DFT results

1. half-Heusler LiCdAs(110) surface in F-43m, No. 216, film 4.5 angstroms in thickness: PBE E_surf 0.4 J m⁻²
2. Rb2ZnNiCl6 in P-3, K substituting for Rb, 1 in 6: PBEsol theoretical E_LUMO − E_HOMO 1.168 eV
3. rhombohedral InGaS3(11-20) surface in R3c, No. 161, film 9.5 angstroms in thickness: optB88-vdW CBM depth below vacuum 5.7 eV
4. tetragonal thorium silicate(110) surface in I41/amd, No. 141, film 7.6 angstroms in thickness: HSE06 E_vac − E_VBM 8.0 eV
5. trigonal GaBP2 in P3m1, No. 156: PBEsol a-axis lattice constant 3.487 angstrom, c-axis length 5.907 angstrom
6. monoclinic SbNbSe4 in P2/m, No. 10: PBE+D3(BJ) cell volume per atom 24 Å3/atom
7. C54 TiSi2 in Fddd, (100) surface, 4.8 Å film: PBE (remark: doubtful: it includes the strain energy of another functional's geometry) E_surf 2.0 J m⁻²
8. hexagonal titanium aluminide in P-6m2, No. 187, Sc_Ti defect, 1 out of 18: PBE (remark: doubtful: it includes the strain energy of another functional's geometry) energy of substitution 0.3 eV
9. rhombohedral ordered FeSi0.75Ge0.25 in R3, No. 146, neutral Si_Fe defect (next to 6 Fe, 1 Ge and 6 Si), calculated in a cell of 32 atoms: LDA total spin moment ms of the cell 1.926 μ_B, highest spin moment of any atom 0.266 μ_B
10. NbMoSe4 in Pmmn, sheet, 2 layers: PBE+D3(BJ) electron work function 5.5 eV
11. Ru4Al3Ge in Im-3m: PET-OMAD-S (machine-learned potential) bulk modulus B 211 GPa
12. β-gallium nitride: GFN1-xTB (tight binding) polycrystalline longitudinal sound velocity 5.625 km/s, transverse acoustic velocity vT in polycrystalline form 3.180 km/s, θD from elastic constants 448.9 K; vs experimental value: GaN (P63mc): longitudinal speed of sound 7.8 km/s (from the single-crystal elastic constants), transverse speed of sound 4.444 km/s (single crystal, average of measured single-crystal elastic constants), Debye temperature 600 K (298 K)
13. hexagonal ordered Na0.75Li0.25S(11-20) surface in P-6m2, No. 187, film 6.5 angstroms in thickness: PET-OMAD-S (machine-learned potential) E_surf 0.4 J m⁻²
14. orthorhombic TiTaSi4 in F222, No. 22: PET-OMAD-S (machine-learned potential) cell volume per atom 14 Å3/atom
15. 4H-Cu in P63/mmc: MS2 N(E) within ~0.2 eV of EF 0.311 states/eV per atom, mean carrier speed at the Fermi energy 10.24 10⁵ m/s
16. lithium iron arsenide, thin film exposing the (100) face, about 8 Å thick, with sodium in place of the outermost lithium: PBE magnetization M 0.4 μB per atom
17. orthorhombic Sb3N5(001) surface in Cmcm, No. 63, film 10.4 angstroms in thickness: PBEsol average nearest-neighbor distance 2.036 angstrom, slab thickness between the outermost nuclei 8.656 angstrom, minimum atomic pair distance r_min 1.933 angstrom
18. cubic iron(001) surface in Fm-3m, No. 225, film 3.4 angstroms in thickness: PBE N(E) within ~0.2 eV of EF 0.851 states/eV per atom, spin polarization ratio near the Fermi energy -38.10 %, highest spin moment of any atom 2.616 μ_B
19. tetragonal YTiGe(100) surface in P4/nmm, No. 129, film 6.0 angstroms in thickness: PBEsol average nearest-neighbor distance 2.732 angstrom, slab thickness between the outermost nuclei 4.014 angstrom, minimum atomic pair distance r_min 2.605 angstrom
20. WMoC2S2 in Cm: LDA a-axis lattice constant 7.249 angstrom, lattice constant b 3.708 angstrom, c-axis length 5.798 angstrom, density 8.554 g cm⁻³, average nearest-neighbor distance 1.884 angstrom, lattice angle β of the conventional cell 113.6 deg
21. tetragonal CuAgIn2S4 in P-4m2, No. 115: PBEsol a-axis lattice constant 3.950 angstrom, c-axis length 11.42 angstrom
22. CdO in Fm-3m: MACE-MPA-0 (machine-learned potential) cell volume per atom 14 Å3/atom; vs experimental value: volume 12.94 Å³/atom (diffraction)
23. wurtzite ZnO in P63mc, (10-10) surface, 8.5 Å film: LDA E_vac − E_VBM 6.1 eV; vs experimental value: ionisation energy 7.82 eV ((10-10) face)
24. scheelite-type silver perrhenate(001) surface, film 5.7 angstroms in thickness: HSE06@PBE CBM depth below vacuum 4.7 eV